Benchmark for C6H11Cl5OZr (P-1)

### Volume
| source | value | notes |
|---|---|---|
| r2SCAN+rVV10 | 13.24 Å³/atom | calculated |
| measured | 13.73 Å³/atom | 123 K, diffraction |